First-principles data

rVV10 run on Pt₂Se₃ [R-3m] (remark: without LO-TO splitting) finished: highest phonon wavenumber at q = 0 (without LO–TO splitting) = 190 cm⁻¹
HSE run on TaW3Cu2 [Cmmm], +1.5% uniaxial strain along [010] finished: average DOS within approximately ±0.2 eV of the Fermi level = 0.565 states/eV per atom, E_strain = 2.819 meV/atom, uniaxial tensile stress (negative in compression) = 4.166 GPa
r²SCAN run on Ge₂MnTe₄ [R-3m] finished: net magnetization = 0.50 μB/atom
MACE-MPA-0+D3(BJ) (machine-learned potential) run on C₂₀H₁₇N₃O₃ [P1] (remark: doubtful: it relaxed to a cell whose proportions differ from the given one's by over 8%) finished: average volume per atom = 10.2 Å^3/atom [experiment: volume = 10.45 Å³/atom (293 K, diffraction)]